monoclinic Ge₂TeSe₆ (C2/m, monoclinic), -0.8% biaxial strain in the (010) plane by rev-vdW-DF2 -> average volume per atom 24.2 Å^3/atom
W6Cu7 (R-3m) by SevenNet-0 (machine-learned potential) -> average volume per atom 13.2 Å^3/atom
CsCl-type InLa (Pm3̄m, cubic) by DFT-r2SCAN -> average volume per atom 31.0 Å^3/atom
1T-HfS2 (P-3m1) by r2SCAN+D3(BJ) -> average volume per atom 22.2 Å^3/atom
C4HN5 (P21/c) by r2SCAN+D3(BJ) -> average volume per atom 12.3 Å^3/atom; vs expt.: volume = 12.72 Å³/atom (200 K, diffraction)
Ni3N (P6322), +0.5% uniaxial strain along [1-100] by DFT-PBEsol -> average volume per atom 9.5 Å^3/atom
tetragonal Ga₂MoW₂ (P4/mbm, tetragonal) by DFT-r2SCAN -> average volume per atom 15.1 Å^3/atom
monoclinic CuSc₂C₂ (C2/m, monoclinic) by PET-OMat-S (machine-learned potential) -> average volume per atom 13.5 Å^3/atom
trigonal SnPb₅Se₆ (P3̄m1, trigonal), +1% biaxial strain in the (11-20) plane by DFT-HSE06 -> average volume per atom 29.3 Å^3/atom
rhombohedral Pb₂SiC (R3m, rhombohedral), at 1 GPa by DFT-HSE06 -> average volume per atom 21.2 Å^3/atom
tetragonal InFe₂Nb₂ (P4/mbm, tetragonal) by DFT-PBEsol -> average volume per atom 14.9 Å^3/atom
trigonal Nb₃TiS₄Se₄ (P3m1, trigonal), at 4.5 GPa by r2SCAN+D3(BJ) -> average volume per atom 19.3 Å^3/atom
tetragonal ordered Ti₃In₀.₅Ga₀.₅N (P4/mmm, tetragonal) by vdW-DF2 -> average volume per atom 15.1 Å^3/atom
Gd2S3-type Sc₂O₃ by DFT-PBEsol -> average volume per atom 10.2 Å^3/atom; vs expt.: Sc2O3 (Ia-3): volume = 11.92 Å³/atom (diffraction)
rhombohedral AuPd₂Nb (R3̄m, rhombohedral) by DFT-PBEsol -> average volume per atom 15.9 Å^3/atom
orthorhombic Ti₂LaLiO₆ (Amm2, orthorhombic) by SevenNet-0 (machine-learned potential) -> average volume per atom 12.0 Å^3/atom